compound & space group & system & method & remark & result & measured \\
\hline
triiron aluminide & Fm-3m & +2% isotropic strain within the (001) plane & DFT-r2SCAN & without LO-TO splitting & highest Γ-point phonon frequency 369 cm^-1 & - \\
YBiO₂S & P3m1 & - & DFT-r2SCAN & - & calculated electronic band gap 2.79 eV & - \\
K4Na2AsBi & P-6m2 & - & DFT-PBEsol & - & elastic stiffness coefficient c44 8.14 GPa; ν (Hill average) 0.245; polycrystalline longitudinal elastic wave velocity vl 3.103 km s⁻¹; transverse acoustic velocity vT in polycrystalline form 1.804 km s⁻¹; Debye temperature ΘD from the average sound velocity 181.6 K & - \\
HfTaNbC₃ & I4mm & - & DFT-HSE06 & - & calculated electronic band gap 0.00 eV & - \\
TiCrRu₂Ir₄ & P4/mmm & - & DFT-HSE06 & doubtful: the cells may be in different spin or electronic states, so their differences needn't come from the stated change & mixing energy relative to TiCrIr₆ and TiCrRu₆ in the P4/mmm structure 34.58 meV/atom & - \\
potassium hydrosulfide & P2₁/m & +2.4% isotropic strain within the (001) plane & PBEsol+D3 & - & calculated electronic band gap 3.17 eV & - \\
silver tetrachlorogallate & I-4 & - & DFT-HSE06 & - & ΔEf -1.07 eV atom⁻¹ & - \\
KNaS & Pnma & - & r2SCAN+SOC & - & calculated electronic band gap 2.01 eV & - \\
Cu₂TiTe₃ & Imm2 & - & SevenNet-0 (machine-learned potential) & - & V/N 27.8 Å³ per atom & Cu2TiTe3 (C2/m): volume = 22.98 Å³/atom (diffraction) \\
AlB2-type hafnium diboride & P6/mmm & - & DFT-PBEsol & - & V/N 9.7 Å³ per atom & volume = 9.90 Å³/atom (diffraction) \\
FeSi & Pm-3m & - & PBEsol+DMFT & - & maximum dynamically screened moment of a d shell in the paramagnetic state 0.092 μB; maximum short-time (τ = 0) d-shell moment 1.550 μB; quasi-particle mass in units of the bare band mass 1.301 & - \\
HfTi₂Pt₄As₄ & I-42m & - & BEEF-vdW & doubtful: it includes the strain energy of another functional's geometry & ΔEf -0.65 eV atom⁻¹ & - \\
ZrAgZn₄ & F-43m & - & DFT-PBEsol & without LO-TO splitting & highest Γ-point phonon frequency 289 cm^-1 & - \\
barium aluminum niobate & Fm-3m & +1% [111] uniaxial strain & DFT-r2SCAN & - & V/N 12.8 Å³ per atom & - \\
Ca₆Sn₂O & Fm-3m & - & DFT-HSE06 & without LO-TO splitting & highest Γ-point phonon frequency 319 cm^-1 & - \\
o-hafnium oxide & Pca2₁ & -1% isotropic strain within the (100) plane & DFT-r2SCAN & - & V/N 11.0 Å³ per atom & unstrained HfO2 (P21/c): volume = 11.53 Å³/atom (diffraction) \\